Compound, Symmetry, Functional, Result, experiment
InAl2AsP2, "Cmc2_1, No. 36", HSEsol, calculated min. direct gap 2.40 eV; density ρ 3.77 g/cc; signed distance to the hull of all other phases (positive above) 28 meV per atom, -
Cs4Ni3PdO8, "Amm2, No. 38", DFT-r2SCAN, calculated min. direct gap 0.43 eV, -
Ba3AsI3, "Pm-3m, No. 221", DFT-HSE06, calculated min. direct gap 1.40 eV, -
Ca3BiO3I3, "P2_1/m, No. 11", DFT-HSE06, calculated min. direct gap 4.79 eV, -
HfTa3O6, R-3, DFT-HSE06, calculated min. direct gap 2.21 eV, -
MoSi2O5(AsO4), Ccc2, DFT-HSE06, calculated min. direct gap 3.02 eV; density ρ 3.45 g/cc, -
Li8Bi2O7, Cm, DFT-HSE06, calculated min. direct gap 4.27 eV, -
FeMo2O6, "P-42_1m, No. 113", r2SCAN+U, calculated min. direct gap 0.27 eV, -
CuBS2, P21/c, DFT-HSE06, calculated min. direct gap 2.97 eV, "CuBS2 (I-42d): optical gap = 3.61 eV (at an unstated temperature, by diffuse reflectance, on a powder)"
ordered Mg0.5Zn0.5SiO3, "C2/c, No. 15", DFT-r2SCAN, calculated min. direct gap 4.90 eV, -
KCu2NbSe4, "Ama2, No. 40", DFT-HSE06, calculated min. direct gap 2.29 eV, -
BeSiN2, Pca21, DFT-HSE06, calculated min. direct gap 5.76 eV; density ρ 3.27 g/cc; signed distance to the hull of all other phases (positive above) -139 meV per atom, "BeSiN2 (wurtzite, P63mc): density = 3.12 g/cm³ (pycnometric)"